At the PBEsol level, Bi2RuKO6 (R3) shows a volume per atom of 15 Å³/atom.
According to PBEsol, Al5Pt2Ti (I4/mmm) has a volume per atom of 15 Å³/atom.
According to vdW-DF-cx, InMg (C2/m) has a volume per atom of 24 Å³/atom. Measurements on InMg (P4/mmm) find a volume of 23.03 Å³/atom (diffraction).
According to revTPSS, K4Na2SbBi (P-6m2) (-3.6% uniaxial strain along [1-100]) has a volume per atom of 39 Å³/atom.